DFT results

MgPbF$_{4}$ (space group Cmc2$_{1}$) by r2SCAN+rVV10 => volume per atom 13.3 Å³ per atom
LaPdSi (space group P-6m2) by GGA-PBEsol => volume per atom 21.8 Å³ per atom
Al$_{2}$CsS$_{3}$Br (space group C2) by r2SCAN+rVV10 => volume per atom 31.3 Å³ per atom
trigonal Cd₂Os(CN)₆ (space group P3̄1m) by r2SCAN+rVV10 => volume per atom 15.2 Å³ per atom
dilithium hydrogen phosphate (Li$_{2}$HPO$_{4}$) (space group Pnma) by r²SCAN => volume per atom 10.0 Å³ per atom
MgY$_{2}$Te$_{2}$ (space group P4/nmm) by GGA-PBEsol => volume per atom 26.6 Å³ per atom
uranium trioxide (UO$_{3}$) (space group P$\bar{1}$) by r2SCAN+D4 => volume per atom 13.2 Å³ per atom [measured: UO3 (Pm-3m): volume 17.82 Å³/atom (diffraction)]
NiZrB$_{2}$ (space group Pnma) by r²SCAN => volume per atom 10.4 Å³ per atom
Pt2TeSe (space group R3m) by optB86b-vdW => volume per atom 21.4 Å³ per atom
CHAsO (space group Cmc2$_{1}$) by optB86b-vdW => volume per atom 10.2 Å³ per atom
Pb2SnF6 (space group P21/c) by r2SCAN+rVV10 => volume per atom 16.5 Å³ per atom
MgNa$_{2}$H$_{4}$ (space group I4/mmm) by r2SCAN+rVV10 => volume per atom 12.0 Å³ per atom
KVBr6 (space group Pa-3) by r2SCAN+rVV10 => volume per atom 31.0 Å³ per atom
sodium thiocyanate (NaSCN) (space group R3m) by HSE => volume per atom 20.5 Å³ per atom [measured: NaSCN (Pnma): volume 19.36 Å³/atom (diffraction)]
cadmium gallium selenide (CdGa$_{2}$Se$_{4}$) (space group R$\bar{3}$m) by r2SCAN+D4 => volume per atom 25.0 Å³ per atom [measured: CdGa2Se4 (I-4): volume 25.28 Å³/atom (diffraction)]
rhenium trioxide (ReO$_{3}$) (space group P6$_{3}$22) by r²SCAN => volume per atom 11.3 Å³ per atom [measured: ReO3 (Pm-3m): volume 13.02 Å³/atom (diffraction)]
Zr$_{2}$Sc$_{2}$YSi$_{3}$ (space group Cmcm) by r²SCAN => volume per atom 20.2 Å³ per atom
Sn$_{2}$NaKBr$_{6}$ (space group R3) by r2SCAN+rVV10 => volume per atom 34.7 Å³ per atom
NaRu2As2 (space group I4/mmm) by rev-vdW-DF2 => volume per atom 18.0 Å³ per atom
ScLi$_{4}$F$_{7}$ (space group F$\bar{4}$3m) by r²SCAN => volume per atom 12.3 Å³ per atom
SrCsAsS$_{4}$ (space group Pnma) by r2SCAN+rVV10 => volume per atom 29.2 Å³ per atom
AgRbClF$_{2}$ (space group I4/mcm) by r2SCAN+rVV10 => volume per atom 19.7 Å³ per atom
PbSmO(BO3) (space group Amm2) by GGA-PBEsol => volume per atom 14.1 Å³ per atom
magnesium chlorite (Mg(ClO$_{2}$)$_{2}$) (space group P2$_{1}$) by r2SCAN+rVV10 => volume per atom 14.1 Å³ per atom